{"compound": "cubic Zr4OsRu3Fe4Sn4", "space_group": "P-43m, No. 215", "method": "DFT (PBEsol)", "mean atomic volume [Å³ per atom]": 15.6}
{"compound": "monoclinic Cd2Hg8Se3STe6", "space_group": "Pm, No. 6", "method": "r2SCAN meta-GGA", "mean atomic volume [Å³ per atom]": 32.7}
{"compound": "orthorhombic MnAl3", "space_group": "Fmmm, No. 69", "method": "SevenNet-0 (machine-learned potential)", "mean atomic volume [Å³ per atom]": 13.7}
{"compound": "Sr2Ni3", "space_group": "Cmce", "method": "r²SCAN+rVV10", "mean atomic volume [Å³ per atom]": 19.7}
{"compound": "orthorhombic CoPd3Zr2Si4", "space_group": "C222, No. 21", "method": "r2SCAN meta-GGA", "mean atomic volume [Å³ per atom]": 15.3}
{"compound": "rhombohedral Y2Ir3Rh", "space_group": "R-3m, No. 166", "method": "DFT (PBEsol)", "mean atomic volume [Å³ per atom]": 17.4}
{"compound": "AgSbS2", "space_group": "P2/c", "expt.": "AgSbS2 (C2/c): volume 23.17 Å³/atom (diffraction)", "method": "r2SCAN meta-GGA", "mean atomic volume [Å³ per atom]": 22.3}
{"compound": "tetragonal HfZrBi", "space_group": "I4mm, No. 107", "method": "MACE-MPA-0 (machine-learned potential)", "mean atomic volume [Å³ per atom]": 22.9}